Computed values

tetragonal Zn2GeSe4 (I-4)
functional: hybrid DFT (HSE06)
net spin moment: 0.0 μB per atom

orthorhombic distrontium cerate (Sr2CeO4) (Pbam)
functional: r2SCAN+rVV10
incompressibility: 107 GPa

m-lanthanum niobate
functional: r2SCANh
calculated E_g^dir: 5.28 eV
calculated band gap including spin-orbit coupling: 5.19 eV
mass per unit volume: 5.89 g/cm³
formation energy ΔE_cp relative to the most competing phases: -86 meV atom⁻¹
expt.: optical gap 4.35 eV (from a fit that allows for excitons, at an unstated temperature, by diffuse reflectance, on a powder), band gap 4.35 eV (monoclinic fergusonite, powder, UV-vis diffuse reflectance), density 5.906 g/cm³ (monoclinic, powder, X-ray density, XRD unit cell)

ottemannite tin sesquisulfide (Pnma), temperature: 300, bands: hse06, carriers: electrons, doping: 19
functional: strained cells' levels (r2SCAN, without spin-orbit coupling)
deformation potential Ξ of the conduction band: 2.1 eV